Compound; Space group; Case; Method; Bulk resistivity at room temperature [micro-ohm cm]; expt.
Cu1 Ni1 Si2 Y1; #119; -; DFT (PBEsol); 10.4; -
Cu1 Ni1 Sb1; #129; -; DFT (PBEsol); 13.5; -
Ir1 Pt1; #166; -; DFT (PBEsol); 7.8; -
ruthenium aluminide; #198; same cell size and shape as PtAl; DFT (PBEsol); 58.5; unstrained RuAl (Pm-3m): resistivity = 14.3 μΩ cm (polycrystal, 300 K, van der Pauw)
Ag3 Pt5; #166; same cell size and shape as Pt₅Pd₃; DFT (PBEsol); 6.1; -
Cd1 Zr2; #139; -; DFT (PBEsol); 27.7; -
CuAsSe; P-3m1; -; DFT (PBEsol); 47.9; -
C1 Hf4 N3; #123; -; r2SCAN meta-GGA; 16.7; -
Lu1 P1 Se1 Zr1; #160; same cell size and shape as ScZrPSe; DFT (PBEsol); 38.4; -
Cu4 Rh1 Sc1; #216; -; r2SCAN meta-GGA; 24.4; -
Ag1 Cu5; #123; -; DFT (PBEsol); 2.2; -
P2 Rh1 Ru1 Sr1; #119; -; r2SCAN meta-GGA; 28.9; -